Calculated properties

Compound, Symmetry, Case, Theory, Result, experiment
SnGeSi10, Cm, -, DFT (PBE), hole effective mass (harmonic mean over directions) 0.197 mₑ, -
Si3Ge3N8, #9, -, HSE06+D3(BJ), calculated energy gap 5.06 eV, -
Sb2Te2S, -, free-standing 2D crystal, DFT (PBE), ionization energy 5.03 eV, -
Sc2Se3, R-3m, -, PBE+D3(BJ), bulk modulus B 39 GPa, -
HfZrO4, #119, -, r2SCAN meta-GGA, low-frequency dielectric constant 13.9, "Hf0.5Zr0.5O2 (ferroelectric orthorhombic, Pca21): static permittivity 40 (film, 10 nm, C-V measurement)"
ε-In2S3, -, +1.6% equibiaxial strain in (0001), DFT (PBE), out-of-plane strain ε_⊥ for the (0001) orientation -1.390 %, -
MgCuO2, #156, -, MACE-MPA-0 (machine-learned potential), lowest zone-centre optic mode frequency (negative when imaginary) 33.69 cm-1, -
SnSi4C5, #156, +0.8% equibiaxial strain in (0001), GFN1-xTB (tight binding), calculated energy gap 2.08 eV, -